[HSE06, with r2SCAN's spin-orbit correction] cristobalite-like GeSe2 (space group I-42d), wavelength: 980, thickness: 1500, diameter: 30, bias: 3, gap: HSE06, bands: hse06: theoretical bandgap of the photodiode absorber = 2.31 eV
[r2SCAN+D4] TiS₃ (space group P2₁/m), (102̄) face: surface energy σ = 0.31 J m⁻²
[DFT (r2SCAN)] Y2Pt3Cu (space group P63/mmc): volume per atom = 18.1 Å3/atom
[DFT (r2SCAN)] Ti3Ta2B6 (space group Cmmm), (111) surface: surface energy σ = 3.31 J m⁻²
[r2SCAN+rVV10] HgSbP (space group P3m1): mass per unit volume = 8.17 g/cm³, E_compound − E_competing phases = 122 meV per atom, energy of cohesion = 2.24 eV per atom, total DOS at the Fermi energy = 0.26 per eV per atom
[r2SCAN+U] zincblende CoO: MFP above which phonons contribute half of κ_L at room temperature from the Boltzmann transport equation with r²SCAN+U = 133.9 nm, four-phonon contribution to the total scattering rate of heat-carrying phonons at room temperature (BTE, r2SCAN+U) = 20.3 %
[hybrid DFT (HSE06)] MgVF₅ (space group C2/c): theoretical direct gap E_g^dir = 3.54 eV
[r2SCAN+rVV10] Ta₂Ge (space group I4/mcm): mass per unit volume = 14.49 g/cm³, E_compound − E_competing phases = 58 meV per atom, energy of cohesion = 7.27 eV per atom, total DOS at the Fermi energy = 0.58 per eV per atom
[r2SCAN+rVV10] dolomite-type MgSn(BO₃)₂: volume per atom = 9.5 Å3/atom [experiment: volume = 9.55 Å³/atom (diffraction)]
[r2SCAN+rVV10] rhombohedral LaWN₃: theoretical bandgap energy = 1.39 eV [experiment: band gap = 1.2 eV (powder)]
[self-consistent phonons (a learned potential corrected by r2SCAN, on DFT's structure as the potential relaxed it when warm)] YSc₂S₃ (space group P3̄m1), temperature: 300: lowest static mode wavenumber in the superlattice at room temperature from SCPH using an r2SCAN-corrected machine-learned force field = 69 cm^-1, lowest static phonon frequency among unit-cell-doubling modes at room temperature from SCPH using an r²SCAN-corrected interatomic potential = 69 cm^-1, static SCPH frequency of the lowest zone-center optical mode at room temperature using an r2SCAN-corrected MLIP = 128 cm^-1, σ^A (300 K, SCPH, r²SCAN-corrected MLIP, incl. zero-point motion) = 0.24, mean atomic volume at room temperature by SCPH with an r²SCAN-corrected machine-learned force field = 19.04 Å3/atom, vibrational free energy F_vib at room temperature (SCPH, r²SCAN-corrected ML potential) = -1.2 meV per atom
[DFT (r2SCAN)] Zr₅Bi (space group R32): middle principal plasma frequency normalised by the highest = 1, solar absorptivity of a planar surface = 40 %, visible light transmission (VLT) at 10 nm film thickness = 17 %, plasmonic figure of merit −ε′/ε″ at 633 nm = 0.00, reflectance at 633 nm = 58 %, difference in reflectivity between polarization directions at a wavelength of 633 nm = 4 points